Compound  Symmetry  System  Theory  Remark  Result  observed
3R-tantalum diselenide  No. 160  under 6 GPa  rev-vdW-DF2  -  theoretical E$_{gap}$ 0.0 eV  TaSe2 (R3m) at ambient pressure: band gap 0 eV (a metal, no gap)
ZnPtZr$_4$  No. 65  -  PBEsol  -  incompressibility 130 GPa  -
LuBa$_2$AsO$_6$  No. 225  -  r2SCAN  -  frequency of the lowest Γ-point optical mode (negative values denote imaginary frequencies) 127.2 1/cm; directionally averaged lattice thermal conductivity κ$_L$ at 300 K 8.750 W m⁻¹ K⁻¹; directionally averaged lattice thermal conductivity at 300 K without isotope scattering 8.780 W m⁻¹ K⁻¹  -
Sn$_2$SrBaS$_6$  No. 38  -  HSE06  -  theoretical E$_{gap}$ 0.9 eV  -
chalcopyrite zinc silicon nitride  -  -  MVS  -  hole conductivity effective mass (directional harmonic mean) 1.179 mₑ  -
thallium(I) orthovanadate (Tl$_3$VO$_4$)  No. 44  ε_[100] = -0.75%, uniaxial  MN12-SX  -  theoretical E$_{gap}$ 3.4 eV  -
HgZn3STe3  Amm2  -  r2SCAN  -  theoretical E$_{gap}$ 0.5 eV  -
MnCuGdGe$_2$  No. 119  -2.4% equibiaxial strain in (100)  PBEsol  -  volume 16 Å³/atom  -
InGa2AlSb4  I-4  -  PBEsol  -  theoretical smallest valence-to-conduction band gap at the same k-point 0.255 eV  -
bismuth niobate (BiNbO$_4$)  No. 36  -1% equibiaxial strain in (001)  PBEsol  -  volume 14 Å³/atom  unstrained BiNbO4 (P-1): volume 13.55 Å³/atom (diffraction)
Ti4Zn  I4/mmm  +2.4% biaxial strain in the (100) plane, other dimensions held  MACE-MPA-0 (machine-learned potential)  without LO-TO splitting  highest optical phonon frequency at Γ 232 1/cm  -
Sn3Ge2C  I-4m2  +1% uniaxial strain along [001]  r2SCAN  -  frequency of the lowest Γ-point optical mode (negative values denote imaginary frequencies) 52.28 1/cm  -
Y$_2$CS  No. 160  (11-20) biaxial strain, ε$_∥$ = -2.25%, ε$_⊥$ = 0  PBEsol0  -  theoretical smallest valence-to-conduction band gap at the same k-point 1.583 eV  -
In$_3$As$_2$  No. 166  -  PET-OMat-S (machine-learned potential)  without LO-TO splitting  highest optical phonon frequency at Γ 119 1/cm  -
V$_2$TiC$_2$  No. 166  -  PBEsol  -  incompressibility 239 GPa  -
AlGa$_3$InAs$_2$Sb$_3$  No. 8  under 3 GPa  PBEsol  -  volume 26 Å³/atom  -
Zn$_4$BaGe$_2$Si  No. 123  -  PBEsol+D3(BJ)  -  N(E) within ~0.2 eV of E$_F$ 0.242 states/eV per atom  -
hexagonal tungsten disilicide  -  ε_[1-100] = +0.5%, uniaxial  HSE06  -  theoretical smallest valence-to-conduction band gap at the same k-point 1.162 eV  -
InAuCu$_2$  No. 123  -  r2SCAN  -  incompressibility 131 GPa  -
AgScSe$_2$  No. 113  -  PET-OMat-S (machine-learned potential)  -  ΔH$_f$ -1.1 eV per atom  -
tantalum diantimonide (TaSb$_2$)  No. 2  -  r2SCAN  -  volume 23 Å³/atom  -
SnBa$_6$S$_8$  No. 225  -  SCAN  -  hole conductivity effective mass (directional harmonic mean) 0.870 mₑ  -
PtCoSi$_2$  No. 26  -  HSE06  -  theoretical E$_{gap}$ 0.0 eV  -
SrHfO3  Cmcm  -  HSE06  -  frequency of the lowest Γ-point optical mode (negative values denote imaginary frequencies) 59.64 1/cm  -